formula & space group & case & functional & remark & result & measured \\
\hline
HfTiSi2 & P21/m & - & DFT-PBE & - & formation energy per atom -0.77 eV atom⁻¹ & - \\
AlAgAu & R3m & sheared by +1.2% between the [0001] and [11-20] axes & WC & - & average DOS within approximately ±0.2 eV of the Fermi level 0.251 states/eV per atom; avg. Fermi velocity vF 10.48 10⁵ m/s & - \\
cubic CsGeBr3 & - & - & DFT-HSE06 & - & calculated direct band gap 1.327 eV & - \\
ZrCo2PbO6 & P4/mmm & at the lattice parameters of BaCo2ZrO6 & DFT-PBE & doubtful & average DOS within approximately ±0.2 eV of the Fermi level 0.514 states/eV per atom; spin polarization P close to the Fermi level -27.89 %; maximum site-projected spin moment 0.172 μB & - \\
bcc Pt & - & - & DFT-PBEsol & - & cell volume per atom 15.2 Å3/atom & Pt (Fm-3m): volume = 15.08 Å³/atom (diffraction) \\
TiWSi2 & Pmc21 & - & MACE-MPA-0 (machine-learned potential) & doubtful: it relaxed to a cell whose proportions differ from the given one's by over 8% & arithmetic mean of the Voigt and Reuss shear moduli 74.14 GPa; polycrystalline Young's modulus (Hill) 195.3 GPa; Poisson's ratio (Hill) 0.317; longitudinal acoustic velocity (polycrystalline average) 5.723 km s⁻¹; polycrystalline shear wave velocity 2.961 km s⁻¹; elastic Debye temperature θD 408.2 K & - \\
TiIrCoRuSi8 & Pmm2 & - & DFT-PBE & doubtful: it includes the strain energy of another functional's geometry & formation energy per atom -0.34 eV atom⁻¹ & - \\
Al2Ge2Se2S3 & P3m1 & - & r²SCAN+rVV10 & - & N(EF) 0.011 states/eV per atom & - \\
Zr2Hf3N5 & R-3m & +1% biaxial strain parallel to (0001) & DFT-PBE & - & cell volume per atom 12.0 Å3/atom & - \\
Al3P2As & P3m1 & -1.2% biaxial strain parallel to (0001) & HSE06@PBE & - & calculated direct band gap 3.241 eV & - \\
SnMg2GeN4 & Pc & under uniaxial strain of -1% in the [001] direction & DFT-PBE & - & orientationally averaged effective hole mass (harmonic average) 0.532 m0 & - \\
KMgBiH6 & P3m1 & - & r²SCAN+D3(BJ) & - & formation energy per atom 0.08 eV atom⁻¹ & - \\
δ-MgB2H8 & - & +1% biaxial strain parallel to (100) & DFT-r2SCAN & - & cell volume per atom 8.5 Å3/atom & - \\
ReFeAs & P-62m & - & DFT-r2SCAN & - & average DOS within approximately ±0.2 eV of the Fermi level 0.555 states/eV per atom; spin polarization P close to the Fermi level -16.73 %; maximum site-projected spin moment 1.303 μB & - \\
GeSi3 & P3m1 & under uniaxial strain of -0.8% in the [0001] direction & GW (G0W0@PBE) & - & calculated direct band gap 1.137 eV & - \\
MnAg5O4 & Pmn21 & - & PBE+U & - & formation energy per atom -0.60 eV atom⁻¹ & - \\
ReMoS2Se2 & P3m1 & - & PET-OMat-S (machine-learned potential) & doubtful: it includes the strain energy of another functional's geometry & formation energy per atom -0.47 eV atom⁻¹ & - \\
NbHfGe4 & F222 & -3% biaxial strain parallel to (001) & DFT-PBE & - & lattice constant a 5.006 Å; b-axis lattice constant 8.568 Å; unit cell dimension c 9.183 Å; density 9.475 g/cm3; average nearest-neighbor distance 2.699 Å; shortest Ge–X distance (X in the first shell) 2.686 Å & - \\
NaNbO3 & Pm-3m & - & SevenNet-0 (machine-learned potential) & - & total energy with respect to the R3c structure 29.59 meV per atom & - \\
MgBrI & P3m1 & - & DFT (LDA) & - & cell volume per atom 28.5 Å3/atom & - \\
HgCd2SeTe2 & P3m1 & - & DFT-PBE & doubtful & arithmetic mean of the Voigt and Reuss shear moduli 12.78 GPa; polycrystalline Young's modulus (Hill) 34.46 GPa; elastic stiffness constant C11 57.97 GPa; elastic stiffness constant C12 30.92 GPa; elastic stiffness constant C13 24.66 GPa; elastic stiffness constant C33 63.77 GPa & - \\
ZrSi4C5 & R3m & - & DFT-r2SCAN & - & formation energy per atom -0.20 eV atom⁻¹ & - \\
FeRbPBr & Cc & - & DFT-PBEsol & doubtful & formation energy per atom -0.51 eV atom⁻¹ & - \\
WAgO3 & Pm-3m & - & DFT-PBEsol & - & formation energy per atom -1.48 eV atom⁻¹ & - \\